With LDA, we obtain for CrB-type TaB ([100], [010] shear strain component = +3%) a DOS near EF (about ±0.2 eV) of 0.214 states/eV per atom and a ⟨vF⟩ of 6.475 10⁵ m/s.
Calculations on Ba1 Pd2 Sn1 (R-3m, rhombohedral) with r²SCAN+D3(BJ)-ATM yield a DOS near EF (about ±0.2 eV) of 0.579 states/eV per atom and a ⟨vF⟩ of 6.206 10⁵ m/s.
With r2SCAN, we obtain for Cu3Au-type ZrPt₃ (-1.5% (001) biaxial strain) a DOS near EF (about ±0.2 eV) of 0.134 states/eV per atom, an elastic strain energy of 8.894 meV per atom and a mean biaxial stress (tension positive) of -6.037 GPa.
With HSE06, we obtain for Au1 P1 Sr1 (P-6m2, hexagonal) a DOS near EF (about ±0.2 eV) of 0.160 states/eV per atom, a ⟨vF⟩ of 4.060 10⁵ m/s, an arithmetic mean of the Voigt and Reuss shear moduli of 38.20 GPa, a Young's modulus (Voigt–Reuss–Hill average) of 96.77 GPa, an elastic tensor component C11 of 150.1 GPa and an elastic tensor component C12 of 61.09 GPa.
With r2SCAN, we obtain for La5TiIn2N2 (I4/mmm) (remark: doubtful: the average over energy may be far from the value at the Fermi level itself, and can even change the other way) a DOS near EF (about ±0.2 eV) of 0.570 states/eV per atom.
Calculations on L12 Cu3Al (Pm-3m) with PBEsol yield a DOS near EF (about ±0.2 eV) of 0.296 states/eV per atom, a ⟨vF⟩ of 10.61 10⁵ m/s, an arithmetic mean of the Voigt and Reuss shear moduli of 53.15 GPa, a Young's modulus (Voigt–Reuss–Hill average) of 142.6 GPa, an energy relative to the Fm-3m phase of -12.65 meV per atom and a Hill-averaged Poisson ratio of 0.342. When Cu3Al (bcc, Im-3m) is measured, the Young's modulus is 81.4 GPa (polycrystal, 873 K).
With HSE06, we obtain for Au4 Bi1 Sb1 Sn2 (I4/mmm, tetragonal) (remark: doubtful) a DOS near EF (about ±0.2 eV) of 0.372 states/eV per atom.
With PBEsol, we obtain for Al4 Pt1 Ru3 (Pmmm, orthorhombic) a DOS near EF (about ±0.2 eV) of 0.551 states/eV per atom, an arithmetic mean of the Voigt and Reuss shear moduli of 114.6 GPa, a Young's modulus (Voigt–Reuss–Hill average) of 292.5 GPa, a Hill-averaged Poisson ratio of 0.277, a longitudinal acoustic velocity (polycrystalline average) of 6.273 km/s and a transverse acoustic velocity vT in polycrystalline form of 3.486 km/s.
Calculations on Ga1 Ni3 Si2 (P6/mmm, hexagonal) with MGGAC yield a DOS near EF (about ±0.2 eV) of 0.327 states/eV per atom.
Calculations on L21 MnPd₂In (at 2.5 GPa) with rVV10+SOC yield a DOS near EF (about ±0.2 eV) of 0.493 states/eV per atom, a highest spin moment of any atom of 3.785 μ_B and a max. abs. orbital moment on a single atom of 0.015 μ_B. Experiment gives MnPd2In (Fm-3m) at ambient pressure an ordered moment of 4.3 μB (powder, for Mn, neutron diffraction).
With WC, we obtain for HfZr4Zn (P4/mmm) a DOS near EF (about ±0.2 eV) of 1.321 states/eV per atom.
Calculations on Mg1 Ta2 Zr1 (P4mm, tetragonal) (cell parameters taken from MgHf₂Zr) with WC yield a DOS near EF (about ±0.2 eV) of 1.354 states/eV per atom and a ⟨vF⟩ of 2.114 10⁵ m/s.
Calculations on Ag5 Zr1 (Cmmm, orthorhombic) with LDA yield a DOS near EF (about ±0.2 eV) of 0.731 states/eV per atom.
Calculations on O1 Ti2 Zr1 (Cmmm, orthorhombic) with r2SCAN yield a DOS near EF (about ±0.2 eV) of 0.567 states/eV per atom and a ⟨vF⟩ of 3.146 10⁵ m/s.
With LDA+SOC, we obtain for La1 P1 Pt1 (P6₃/mmc, hexagonal) (cell parameters taken from LaPtAs) a DOS near EF (about ±0.2 eV) of 0.320 states/eV per atom.
Calculations on Al1 Ba1 Mg1 Sn2 (I-4m2, tetragonal) ([001], [100] shear strain component = +0.75%) with LDA (VWN) yield a DOS near EF (about ±0.2 eV) of 0.411 states/eV per atom.
Calculations on Ca2PbSb2 (Immm) with HISS yield a DOS near EF (about ±0.2 eV) of 0.257 states/eV per atom, an arithmetic mean of the Voigt and Reuss shear moduli of 23.96 GPa, a Young's modulus (Voigt–Reuss–Hill average) of 60.75 GPa, a Hill-averaged Poisson ratio of 0.268, a longitudinal acoustic velocity (polycrystalline average) of 3.606 km/s and a transverse acoustic velocity vT in polycrystalline form of 2.031 km/s.
With LDA, we obtain for Ga2 Mn1 Ni3 (P-3m1, trigonal) ((0001)-plane biaxial strain: +1.5%, cell clamped out of plane) a DOS near EF (about ±0.2 eV) of 0.618 states/eV per atom, an electron spin polarization in an energy window around EF of -26.17 % and a highest spin moment of any atom of 3.418 μ_B.
With SCAN, we obtain for Ti2CS (R3m) (on the lattice of Hf2CS) (remark: doubtful: the average over energy may be far from the value at the Fermi level itself, and can even change the other way) a DOS near EF (about ±0.2 eV) of 0.252 states/eV per atom.
Calculations on Al1 La1 Zn1 (C2/m, monoclinic) (cell parameters taken from LaNiAl) with PBEsol (remark: doubtful: a control may not isolate what it is meant to, or may not be quite as described) yield a DOS near EF (about ±0.2 eV) of 0.387 states/eV per atom, a direction-averaged ωp of 3.192 eV and an orientation-averaged ρλ product of 25.50 10⁻¹⁶ Ω m².
Calculations on Al2 Cu1 Ta3 (P2/m, monoclinic) with r²SCAN+rVV10 yield a DOS near EF (about ±0.2 eV) of 0.494 states/eV per atom.
Calculations on TiSTe (P63mc) with HSEsol yield a DOS near EF (about ±0.2 eV) of 0.322 states/eV per atom.
With vdW-DF2, we obtain for Ge1 Nb1 Ti1 (I4/mmm, tetragonal) (cell parameters taken from HfTiGe) a DOS near EF (about ±0.2 eV) of 0.750 states/eV per atom.
Calculations on Ca1 Mg3 (P6₃/mmc, hexagonal) with N12-SX yield a DOS near EF (about ±0.2 eV) of 0.458 states/eV per atom.